potassium barium tin oxide K2BaSnO4 (C2/m), biaxial ε∥ = +1.2%, (100) plane
functional: DFT-PBEsol
length of lattice vector a: 12.33 Å
b: 3.488 Å
lattice constant c: 6.560 Å
ρ: 4.737 g/cm^3
average nearest-neighbor distance: 2.313 Å
shortest Sn–neighbor distance in the first coordination shell: 2.057 Å

Nb2Ru4CuAl3 (Amm2), -0.8% biaxial strain in the (010) plane
functional: DFT-PBEsol
electronic DOS in a window of about ±0.2 eV centered on the Fermi energy: 0.542 states/eV per atom
total energy per atom referenced to zero strain: 2.094 meV atom⁻¹
average in-plane stress (tensile positive): -2.861 GPa

ordered Hf0.5Ti0.5Ge0.5Si1.5 (C2)
functional: PET-OMat-S (machine-learned potential)
volume per atom: 16 Å3/atom

PPb2ScTe6 (Fm-3m)
functional: DFT-PBEsol
electronic DOS in a window of about ±0.2 eV centered on the Fermi energy: 0.431 states/eV per atom

O6SeW (Fm-3m)
functional: DFT-PBEsol
E_f: -1.2 eV per atom

BrCY, isolated sheet
functional: DFT-PBE
length of lattice vector a: 3.793 Å
b: 7.037 Å
average nearest-neighbor distance: 2.184 Å
height difference Δz between the highest and lowest atoms: 6.667 Å

magnesium carbide MgC12, isolated sheet
functional: PET-OMat-S (machine-learned potential)
remark: without LO-TO splitting
maximum zone-center phonon frequency (no LO-TO splitting): 1546 cm⁻¹

ScInN2 (R-3m), -1.2% uniaxial strain along [1-100]
functional: PET-MAD-S 1.6+D3(BJ) (machine-learned potential)
remark: without LO-TO splitting
maximum zone-center phonon frequency (no LO-TO splitting): 623 cm⁻¹

HfTiN2 (P-6m2), +1% uniaxial strain along [1-100]
functional: DFT-PBEsol
electronic DOS in a window of about ±0.2 eV centered on the Fermi energy: 0.264 states/eV per atom
total energy per atom referenced to zero strain: 1.406 meV atom⁻¹
uniaxial stress (tension positive): 4.730 GPa

CN2TeZn6 (Pmn2_1), biaxial ε∥ = +1.2%, (100) plane
functional: DFT-PBE
longest center-to-vertex distance in the Zn coordination polyhedron: 2.058 Å
strain perpendicular to the (100) plane: -0.780 %

ordered SrHf0.5Zr0.5O3 (P4/mmm)
functional: DFT-PBEsol
length of lattice vector a: 4.114 Å
lattice constant c: 8.231 Å
ρ: 6.447 g/cm^3
average nearest-neighbor distance: 2.222 Å
shortest Hf–neighbor distance in the first coordination shell: 2.044 Å
longest center-to-vertex distance in the Hf coordination polyhedron: 2.057 Å

ILiO6Pb2 (Fm-3m), biaxial ε∥ = -3%, (111) plane
functional: DFT-PBE
total energy per atom referenced to zero strain: 15.19 meV atom⁻¹
average in-plane stress (tensile positive): -6.343 GPa

titanium tantalum palladium silicide Ti2TaPd3Si3 (Amm2), [010]–[100] shear strain: +4.5%
functional: SCAN
electronic DOS in a window of about ±0.2 eV centered on the Fermi energy: 0.454 states/eV per atom

tantalum oxide Ta2O5 (Pmmn)
functional: DFT-PBE
hole effective mass (harmonic mean over directions): 2.286 m_0

molybdenum vanadium sulfide MoVS4 (P-6m2)
functional: LDA (VWN)
electronic DOS in a window of about ±0.2 eV centered on the Fermi energy: 0.511 states/eV per atom
largest atomic spin magnetic moment: 0.000 μ_B

ZrWSn2S4 (P-6m2), +0.75% biaxial strain in the (0001) plane
functional: DFT (LDA)
electronic DOS in a window of about ±0.2 eV centered on the Fermi energy: 0.313 states/eV per atom

calcite-type BGaO3
functional: DFT-PBE
remark: doubtful
hole effective mass (harmonic mean over directions): 1.398 m_0

Fe-Pd-Ag-In compound FePdAgIn (F-43m), 8 GPa
functional: DFT-PBEsol
volume per atom: 15 Å3/atom

zirconium titanium nitride Zr2TiN (P6_3/mmc)
functional: DFT-PBEsol
ρ: 6.203 g/cm^3
average nearest-neighbor distance: 2.452 Å
length of lattice vector a: 3.173 Å
lattice constant c: 15.00 Å
average of the 12 shortest interatomic distances from the Ti site: 3.112 Å

CGe5Sn2 (P3m1)
functional: DFT (LDA)
calculated band gap Eg: 0.0 eV

GeIScSe2 (I-4m2)
functional: DFT (LDA)
remark: doubtful
hole effective mass (harmonic mean over directions): 1.646 m_0

La2MgP2Te (P-6m2)
functional: DFT-PBE
electron band mass: 0.83 m_0

Fe-Co-Sn compound FeCoSn2 (P2/m)
functional: DFT-PBE
net magnetic moment μ: 0.4 μB/atom

C16 Zr2Ni (I4/mcm)
functional: DFT-r2SCAN
volume per atom: 18 Å3/atom
experiment: volume = 18.47 Å³/atom (diffraction)